compound & symmetry & functional & result & measured \\
\hline
Rb$_{3}$InO$_{3}$ & C2/m, #12 & HSE06 hybrid DFT & calculated minimum direct band gap 3.42 eV; bandgap calculated with spin–orbit coupling (SOC) 3.42 eV & - \\
Mn$_{2}$ZrGe$_{4}$O$_{12}$ & P4/nbm, #125 & HSE06 hybrid DFT & calculated minimum direct band gap 3.39 eV & - \\
Ca$_{2}$BN$_{2}$Cl & R$\bar{3}$m, #166 & HSE06 hybrid DFT & calculated minimum direct band gap 4.58 eV; bandgap calculated with spin–orbit coupling (SOC) 4.25 eV & Ca2BN2Cl (Pnma): band gap = 3.99 eV (powder, diffuse reflectance) \\
TlGa(SeO$_{4}$)$_{2}$ & C2/m, #12 & HSE06 hybrid DFT & calculated minimum direct band gap 4.82 eV; bandgap calculated with spin–orbit coupling (SOC) 4.52 eV; calculated direct band gap with SOC 4.79 eV & - \\
Li$_{7}$SbAs$_{4}$ & C2/c, #15 & r2SCAN meta-GGA & calculated minimum direct band gap 1.29 eV; bandgap calculated with spin–orbit coupling (SOC) 0.91 eV & - \\
K$_{5}$AtO$_{6}$ & C2/m, #12 & HSE06 hybrid DFT & calculated minimum direct band gap 2.68 eV; bandgap calculated with spin–orbit coupling (SOC) 2.65 eV; calculated direct band gap with SOC 2.72 eV & - \\
Ca2MgPuO6 & P21/c & HSE06 hybrid DFT & calculated minimum direct band gap 2.52 eV & - \\
ScNbCo2Bi2 & Pmn21 & HSE06 hybrid DFT & calculated minimum direct band gap 1.08 eV; bandgap calculated with spin–orbit coupling (SOC) 1.01 eV; calculated direct band gap with SOC 1.06 eV & - \\
Cd$_{4}$BeTe$_{5}$ & I$\bar{4}$, #82 & GW (G0W0 from r²SCAN) & calculated minimum direct band gap 2.23 eV; quasiparticle renormalization factor Z at the VBM 0.78; QP renormalization factor Z$_{CBM}$ 0.80; bandgap calculated with spin–orbit coupling (SOC) 1.96 eV; calculated direct band gap with SOC 1.96 eV & - \\
RhSnTe & P2$_{1}$/c, #14 & HSE06 hybrid DFT & calculated minimum direct band gap 0.66 eV; bandgap calculated with spin–orbit coupling (SOC) 0.49 eV; calculated direct band gap with SOC 0.65 eV & - \\
rutile GeO$_{2}$ & - & GW (G0W0 from r²SCAN) & calculated minimum direct band gap 4.40 eV; quasiparticle renormalization factor Z at the VBM 0.79; QP renormalization factor Z$_{CBM}$ 0.84; bandgap calculated with spin–orbit coupling (SOC) 4.40 eV; calculated direct band gap with SOC 4.40 eV & band gap = 4.68 eV (rutile) \\
SrCaPbCl$_{6}$ & P4$_{2}$nm, #102 & r²SCAN+rVV10 & calculated minimum direct band gap 4.95 eV; bandgap calculated with spin–orbit coupling (SOC) 4.02 eV & - \\
K$_{2}$HgGeSe$_{4}$ & I$\bar{4}$2m, #121 & HSE06 hybrid DFT & calculated minimum direct band gap 2.43 eV; bandgap calculated with spin–orbit coupling (SOC) 2.25 eV; calculated direct band gap with SOC 2.42 eV & - \\
CsRbHCl & R3m, #160 & HSE06 hybrid DFT & calculated minimum direct band gap 4.56 eV; bandgap calculated with spin–orbit coupling (SOC) 4.29 eV & - \\
K$_{3}$PaO$_{4}$ & Cmmm, #65 & HSE06 hybrid DFT & calculated minimum direct band gap 4.79 eV; bandgap calculated with spin–orbit coupling (SOC) 4.65 eV; calculated direct band gap with SOC 4.65 eV & - \\
LaGeF$_{7}$ & P2$_{1}$/c, #14 & HSE06 hybrid DFT & calculated minimum direct band gap 8.88 eV; bandgap calculated with spin–orbit coupling (SOC) 8.82 eV & - \\
C10H8N2O8 & P21/c & HSE06 hybrid DFT & calculated minimum direct band gap 3.03 eV; bandgap calculated with spin–orbit coupling (SOC) 2.99 eV & - \\
Cs2PbCl3F & Immm & HSE06 hybrid DFT & calculated minimum direct band gap 3.72 eV; bandgap calculated with spin–orbit coupling (SOC) 2.88 eV; calculated direct band gap with SOC 2.88 eV & - \\
C$_{8}$H$_{4}$O$_{4}$Sn & C2, #5 & HSE06 hybrid DFT & calculated minimum direct band gap 3.45 eV; bandgap calculated with spin–orbit coupling (SOC) 3.42 eV; calculated direct band gap with SOC 3.44 eV & - \\
SiSeS & P2$_{1}$/c, #14 & HSE06 hybrid DFT & calculated minimum direct band gap 3.72 eV; bandgap calculated with spin–orbit coupling (SOC) 3.69 eV & - \\
Cs$_{2}$SiSe$_{4}$ & C2/m, #12 & r²SCAN+rVV10 & calculated minimum direct band gap 2.25 eV & - \\
PuBa5N4F2 & Amm2, #38 & HSE06 hybrid DFT & calculated minimum direct band gap 1.85 eV & - \\
Ba$_{3}$Y$_{2}$ReO$_{9}$ & P$\bar{3}$m1, #164 & HSE06 hybrid DFT & calculated minimum direct band gap 1.39 eV & - \\
Sr$_{11}$Cd$_{6}$Sb$_{12}$ & C2/m, #12 & HSE06 hybrid DFT & calculated minimum direct band gap 0.80 eV; bandgap calculated with spin–orbit coupling (SOC) 0.63 eV; calculated direct band gap with SOC 0.65 eV & - \\
Rb3LiU2Se6 & C2/m & HSE06 hybrid DFT & calculated minimum direct band gap 2.13 eV & - \\
Y$_{3}$AuC$_{2}$ & P6$_{3}$/mmc, #194 & HSE06 hybrid DFT & calculated minimum direct band gap 0.07 eV; bandgap calculated with spin–orbit coupling (SOC) 0.00 eV & - \\
C$_{8}$H$_{2}$O$_{3}$Br$_{2}$ & P$\bar{1}$, #2 & HSE06 hybrid DFT & calculated minimum direct band gap 3.42 eV; bandgap calculated with spin–orbit coupling (SOC) 3.35 eV & - \\
C$_{15}$H$_{19}$ClO$_{3}$ & P$\bar{1}$, #2 & HSE06 hybrid DFT & calculated minimum direct band gap 4.47 eV; bandgap calculated with spin–orbit coupling (SOC) 4.47 eV & - \\
Pb$_{2}$MgNpO$_{6}$ & C2/m, #12 & r²SCAN+U & calculated minimum direct band gap 2.10 eV; bandgap calculated with spin–orbit coupling (SOC) 1.80 eV & - \\
Sr$_{3}$NiIrO$_{6}$ & R$\bar{3}$c, #167 & HSE06 hybrid DFT & calculated minimum direct band gap 1.46 eV & - \\
C$_{4}$H$_{6}$S$_{4}$ & P2$_{1}$/c, #14 & HSE06 hybrid DFT & calculated minimum direct band gap 1.92 eV; bandgap calculated with spin–orbit coupling (SOC) 1.79 eV & - \\
Fe2V(PO4)3 & C2/c & HSE06 hybrid DFT & calculated minimum direct band gap 3.42 eV & - \\